double perovskite MgO6Sr2Te [I4/m]
functional: HSE06
theoretical direct gap Eg^dir: 4.58 eV

Ge2Ir3 [P-3m1]
functional: r²SCAN
compression modulus: 227 GPa

ZrSn3O8 [Pmn21]
functional: Boltzmann equation in r2SCAN
proportion of κL due to wave-like phonon tunnelling at 300 K (Boltzmann equation, r2SCAN): 5.00 %
κL,max/κL,min at 300 K (r2SCAN, BTE): 1.58
worst-direction phonon thermal conductivity kph at 300 K (Boltzmann transport, r2SCAN): 21.45 W/(m K)
average phonon linewidth-to-frequency ratio at 300 K from the Boltzmann transport equation with r2SCAN: 1.00 %
average κL at 300 K (BTE, r2SCAN): 25.65 W/(m K)

HfS2Se [P21/m]
functional: HSE06+D3
E_f: -1.29 eV per atom

Sm2Te3 [Pnma]
functional: HSE06+D3
remark: 4f moments left out
magnetic moment per atom: 0.00 μB per atom

CoGe2Y [Cmcm]
functional: r²SCAN
compression modulus: 115 GPa

C3Mo2Ti2 [R-3m]
functional: r²SCAN
magnetic moment per atom: 0.00 μB per atom

Ba2FInO3 [P4/nmm]
functional: HSE06
theoretical direct gap Eg^dir: 4.47 eV
crystallographic density Dx: 6.25 g cm⁻³
energy relative to the most stable decomposition products: -14 meV/atom

CaPo [P63/mmc], temperature: 300
functional: r2SCAN+rVV10
c-axis phonon thermal conductivity κph at T = 300 K (Boltzmann transport equation, r²SCAN meta-GGA): 4.19 W/(m K)

β-Na2S2 [P63/mmc]
functional: r2SCAN+rVV10
E_f: -1.01 eV per atom
observed: formation enthalpy = -398 kJ/mol (powder, 298.15 K, experimental value quoted from the National Bureau of Standards tables)

Ag2Co3CuO6 [P-3m1]
functional: r2SCAN+U
modulus of rigidity (G): 63 GPa
Young's modulus of elasticity: 170 GPa

Co2Sb3ScTi2 [Pmn21]
functional: HSE06
theoretical direct gap Eg^dir: 0.29 eV